Computed values

## monoclinic Ag2HfS2Se (C2/m), +2% uniaxial strain along [010], other dimensions held
r²SCAN results
remark: doubtful
m_e*: 0.53 mₑ

## orthorhombic Li2MgCl4 (Cmmm)
r²SCAN results
m_e*: 0.41 mₑ

## hexagonal Y2Co6Al3B (P-6m2)
MACE-MPA-0 (machine-learned potential) results
lowest Γ-point phonon frequency excluding acoustic modes (imaginary reported as negative): 48.46 cm⁻¹

## tetragonal LaNbO4 (lanthanum niobate) (I4_1/amd), on the lattice of LuNbO4
HSE06 results
theoretical band gap E_g: 5.77 eV
lab value: LaNbO4 (C2/c): optical gap = 4.35 eV (from a fit that allows for excitons, at an unstated temperature, by diffuse reflectance, on a powder)

## NaBaCdSb (P4/nmm)
r²SCAN results
density: 4.913 g cm⁻³
average nearest-neighbor distance: 3.448 Å

## orthorhombic Al3P2As (Immm)
r²SCAN results
average volume per atom: 16.7 Å³ per atom

## rhombohedral Sn2Hg2Se3Te (R3m)
r²SCAN results
N(E) within ~0.2 eV of E_F: 0.190 states/eV per atom

## orthorhombic AgInS (Ima2), on the lattice of AgAuS
rev-vdW-DF2 results
optical reflectance for 589 nm light: 47.85 %
refractive index at 589 nm: 2.946
imaginary refractive index (589 nm): 2.650
refractive index at 193 nm: 1.196
imaginary refractive index (193 nm): 1.768

## orthorhombic CsAgSe (Cmcm)
PBEsol results
B_0: 14 GPa

## hexagonal KSnP (P6_3mc)
r²SCAN results
directionally averaged hole effective mass (harmonic mean): 0.452 mₑ

## trigonal Lu3As2Se (P-3m1)
SevenNet-l3i5 (machine-learned potential) results
formation enthalpy: -1.58 eV/atom

## rhombohedral In3GaN4 (R-3m), at 2.5 GPa
r²SCAN results
average volume per atom: 11.7 Å³ per atom

## orthorhombic C2H4S2 (Pna2_1), +0.75% shear strain between [010] and [100]
r2SCAN-L results
remark: doubtful: the cell may not be fully relaxed
m_e*: 2.68 mₑ

## rhombohedral Nb5W2 (R-3m)
r²SCAN results
density: 11.41 g cm⁻³
average nearest-neighbor distance: 2.768 Å
lattice parameter a: 4.613 Å
lattice constant c: 19.71 Å
mean first-shell distance ⟨R⟩ for the Nb site: 2.957 Å

## WCo3Ni4 (I4/mmm)
PBEsol results
magnetic moment per atom: 0.55 Bohr magnetons per atom

## monoclinic Hf2Ag2ZnF14 (C2/m), at 2.5 GPa
r²SCAN results
maximum distance from F to its first-shell neighbors: 2.114 Å
relative change in volume ΔV/V_0: -5.326 %